Computed values

Within BEEF-vdW, CuFeS2 (I-42d) (remark: in its own antiferromagnetic order) is found to have a net moment of 0.00 μB/atom.
Within r2SCAN meta-GGA, α-KHF₂ (I4/mcm) is found to have a cohesive energy of 3.66 eV per atom.
cubic vacancy-ordered double perovskite Rb₂TeI₆ (lattice parameters and atomic positions from r2SCAN+rVV10) was studied in DD-RSH-CAM with spin-orbit coupling, where its computed least direct gap equals 2.34 eV.
Within rev-vdW-DF2, fluorite-type LaH₂ is found to have a lattice constant a of 5.634 Å. Experimentally, it has a = 5.669 Å (X-ray powder camera).